{"compound": "MnAuNiIn", "space_group": "F4̄3m", "system": "+1.12% shear deformation between [110] and [001]", "method": "PBEsol", "average nearest-neighbor distance ⟨d_NN⟩ [Å]": 2.691, "shortest In–neighbor distance in the first coordination shell [Å]": 2.704, "longest In bond length in the first coordination shell [Å]": 2.719}
{"compound": "wurtzite BN", "system": "(101̄0) plane strained biaxially by +2%, remaining dimensions unchanged", "method": "GW (G0W0@PBE)", "calculated bandgap [eV]": 6.75, "lab value": "unstrained BN (phase not stated): band gap = 6.4 eV (300 K, indirect)"}
{"compound": "In₂SbCl", "system": "2D form", "method": "PBEsol", "lattice parameter along the a axis [Å]": 4.859, "average nearest-neighbor distance ⟨d_NN⟩ [Å]": 2.828, "geometric thickness (center to center of the outermost atoms) [Å]": 3.592}
{"compound": "BaHg₂Si₂Te₇", "space_group": "Pc", "method": "HSE06@PBE", "remark": "doubtful: the gap is so narrow that the bands may be crossed or inverted", "calculated bandgap [eV]": 0.05}
{"compound": "AlB₂N₃", "space_group": "R32", "method": "rVV10", "lattice parameter along the a axis [Å]": 4.717, "c-axis lattice parameter [Å]": 19.57, "calculated density [g cm⁻³]": 2.395, "average nearest-neighbor distance ⟨d_NN⟩ [Å]": 1.536}
{"compound": "SrZrO₃", "space_group": "Pm3̄m", "system": "under an applied pressure of 20 GPa", "method": "HSE06@PBE", "calculated lowest direct band-gap energy E_dir [eV]": 5.617}
{"compound": "Lu₂FeB₄", "space_group": "Ibam", "method": "PBE", "mean atomic volume [Å^3/atom]": 14.1}
{"compound": "AgCuO", "space_group": "Cmcm", "method": "PBEsol", "direction-averaged hole mass m_h (harmonic mean) [mₑ]": 0.893}
{"compound": "ordered AlIn₀.₅Ga₀.₅O₃", "space_group": "R3", "system": "under an applied pressure of 2 GPa", "method": "BLYP+D3", "mean atomic volume [Å^3/atom]": 10.2}
{"compound": "LaScO₃", "space_group": "P3m1", "system": "under an applied pressure of 4.5 GPa", "method": "r²SCAN", "electron effective mass m* [mₑ]": 1.05}
{"compound": "LiPt₇", "space_group": "Fm3̄m", "method": "AM05", "mean atomic volume [Å^3/atom]": 14.4, "lab value": "volume = 14.41 Å³/atom (diffraction)"}
{"compound": "In₄Al₂N₃Sb₃", "space_group": "Cm", "method": "LDA", "calculated bandgap [eV]": 0.00}